We ran r2SCAN on BeBaAsH [P3m1, no. 156] and found that its volume is 18.5 Å³/atom.
When orthorhombic cesium lead bromide [Pnma, no. 62] (+1.6% [001] uniaxial strain) is calculated with PBEsol, the volume is 37.0 Å³/atom. When unstrained CsPbBr3 (Pnma) is measured, the volume is 39.66 Å³/atom (293 K, diffraction).
When Al3NiW2 [R-3m, no. 166] is calculated with r2SCAN, the volume is 13.6 Å³/atom.
We ran SevenNet-l3i5 (machine-learned potential) on AgNi6Sb [P-6m2, no. 187] and found that its volume is 12.7 Å³/atom.
When BiRuNb [F-43m, no. 216] is calculated with r²SCANh, the volume is 20.4 Å³/atom.
We ran PBEsol on Hf3TaTi6Ir2 [R3m] and found that its volume is 17.1 Å³/atom.
When CsTlO2 [R-3m] (-1.5% biaxial strain in the (0001) plane) is calculated with PBEsol, the volume is 17.6 Å³/atom.
We ran WC on AsRhF6 [R-3, no. 148] and found that its volume is 13.6 Å³/atom.
We ran r²SCAN-L on NiCoHfSi3 [R3m, no. 160] and found that its volume is 14.5 Å³/atom.
When TaCrSr2O6 [I4/m, no. 87] is calculated with PBEsol (remark: not the ground state), the volume is 12.0 Å³/atom.
We ran r2SCAN on PdPt3Si2 [C222, no. 21] and found that its volume is 15.4 Å³/atom.
When AgNbHf2 [P4/mmm, no. 123] is calculated with PET-MAD-S 1.6 (machine-learned potential), the volume is 19.8 Å³/atom.